We ran DFT-HSE06 on Nb$_5$Pb in Cmmm, orthorhombic (remark: without LO-TO splitting) and found that its highest-frequency Γ mode without LO–TO splitting is 239 cm⁻¹.

When HfZrTiTeSe$_5$ in P1, triclinic (on the lattice of HfZrTiTeS5) is calculated with r2SCAN+D3(BJ) (remark: without LO-TO splitting), the highest-frequency Γ mode without LO–TO splitting is 274 cm⁻¹.

We ran PET-OMat-S (machine-learned potential) on AgCuMgSiSe4 in I-4 (remark: without LO-TO splitting) and found that its highest-frequency Γ mode without LO–TO splitting is 388 cm⁻¹.

When alpha-CuInSe$_2$ (-0.8% uniaxial strain along [110]) is calculated with DFT-PBEsol (remark: without LO-TO splitting), the highest-frequency Γ mode without LO–TO splitting is 212 cm⁻¹. Measurements on unstrained CuInSe2 (I-42d) find a highest zone-centre phonon of 212 cm⁻¹ (unpolarised far-infrared reflectivity).